[hybrid DFT (HSE06)] SrZrAu2 (space group P4/mmm): volume = 24 Å³/atom
[DFT (PBEsol)] NaTlSeTe (space group I212121), on the lattice of NaInSeTe: mean distance to the nearest neighbour = 2.739 Å, mean distance from the Tl site to its 4 nearest neighbours = 2.735 Å
[hybrid DFT (HSE06)] CdAlInS4 (space group I-4): volume = 25 Å³/atom
[SevenNet-l3i5 (machine-learned potential)] RhCu2In (space group P4/mmm), +1.2% uniaxial strain along [001]: energy relative to the unstrained cell = 0.420 meV/atom, uniaxial stress, positive in tension = 0.772 GPa
[GFN1-xTB (tight binding)] In3PAs2 (space group Imm2): shear modulus (Hill average) = 17.27 GPa, Young's modulus (Hill average) = 47.10 GPa, Poisson's ratio (Hill average) = 0.363, Vickers hardness (empirical estimate) = 2.608 GPa, longitudinal speed of sound in a polycrystal = 3.905 km/s, transverse speed of sound in a polycrystal = 1.808 km/s
[DFT-LDA] AlBN2 (space group R3m), 3 GPa: volume = 8 Å³/atom
[rev-vdW-DF2] 2H-WS2, +1% biaxial strain parallel to (0001): volume = 18 Å³/atom; vs measured: unstrained WS2 (P63/mmc): volume = 17.68 Å³/atom (diffraction)
[DFT (PBEsol)] KHCl2 (space group R-3m): volume = 30 Å³/atom
[DFT (r2SCAN)] B27-TiB: volume = 11 Å³/atom; vs measured: volume = 10.67 Å³/atom (diffraction)
[HISS] W2RhNi (space group Pmm2): volume = 14 Å³/atom
[DFT-LDA] C2BrNO (space group P-1): computed band gap = 3.0 eV
[DFT-LDA] HfZrB4 (space group P6/mmm), fixed HfTaB4 cell: density of states within about 0.2 eV of the Fermi level = 0.092 states/eV per atom
[LAK] GeSi5C2 (space group Pmm2): volume = 15 Å³/atom
[N12] RbHgScF6 (space group P312): lowest optical phonon at the zone centre (negative if imaginary) = 54.13 cm⁻¹
[AM05] Mn2PtNi9 (space group P-3m1): computed band gap = 0.0 eV
[DFT (PBEsol)] BaZnGa (space group P6_3/mmc), fixed SrZnGa cell: density of states within about 0.2 eV of the Fermi level = 0.972 states/eV per atom, Drude plasma energy (mean over directions) = 3.643 eV, Drude plasma energy (in the basal plane) = 3.419 eV, Drude plasma energy (along c) = 4.053 eV, resistivity times mean free path, ρλ (mean over directions) = 15.06 10⁻¹⁶ Ω m², resistivity times mean free path, ρλ (in the basal plane) = 18.70 10⁻¹⁶ Ω m²
[PET-OMAD-S (machine-learned potential)] V2O (space group P-3m1) (remark: doubtful: it relaxed to a cell whose proportions differ from the given one's by over 8%): volume = 10 Å³/atom
[hybrid DFT (HSE06)] Cs2NaZnF6 (space group Fm-3m), 16 GPa (remark: doubtful: the average over energy may be far from the value at the Fermi level itself, and can even change the other way): density of states within about 0.2 eV of the Fermi level = 0.829 states/eV per atom
[optB86b-vdW+U] MgZn4Se5 (space group R-3m): density of states within about 0.2 eV of the Fermi level = 0.228 states/eV per atom
[DFT (PBEsol)] In4GaAl3P8 (space group P-4m2): bulk modulus = 76 GPa
[DFT (r2SCAN)] Al2BAs3 (space group I-4m2): elastic constant C33 = 167.6 GPa, elastic constant C44 = 66.59 GPa, Poisson's ratio (Hill average) = 0.239, Vickers hardness (empirical estimate) = 8.492 GPa, longitudinal speed of sound in a polycrystal = 6.349 km/s, transverse speed of sound in a polycrystal = 3.719 km/s
[HSEsol+SOC] BaLa2SnO6 (space group R3), fixed SrLa2SnO6 cell (remark: without LO-TO splitting): top optical phonon = 640 cm-1
[r2SCAN+D3(BJ)] BaMg2O3 (space group Immm): static permittivity = 15
[PET-OMat-S (machine-learned potential)] Ta2Mo (space group P4/nmm): shear modulus (Hill average) = 56.96 GPa, Young's modulus (Hill average) = 156.6 GPa, elastic constant C11 = 301.8 GPa, elastic constant C12 = 170.8 GPa, elastic constant C13 = 162.0 GPa, elastic constant C33 = 276.8 GPa